Simulation summary

| Compound | Space group | Case | Method | Volume [Å³/atom] | measured |
|---|---|---|---|---|---|
| monoclinic K₂Na₃Ag₃Se₄ | Cm, no. 8 | +2% biaxial strain in the (001) plane | PET-OMat-S+D3(BJ) (machine-learned potential) | 27.2 | - |
| HT-clinoenstatite MgSiO₃ | - | +0.75% biaxial strain in the (001) plane | PET-OMat-S (machine-learned potential) | 11.3 | unstrained MgSiO3 (Pbca): volume 10.41 Å³/atom (diffraction) |
| Li2NaPb | Fm-3m | - | LDA | 19.9 | - |
| NiAs-type TiS | - | +1.6% uniaxial strain along [0001] | PET-OMat-S (machine-learned potential) | 14.9 | unstrained TiS (P63/mmc): volume 15.18 Å³/atom (diffraction) |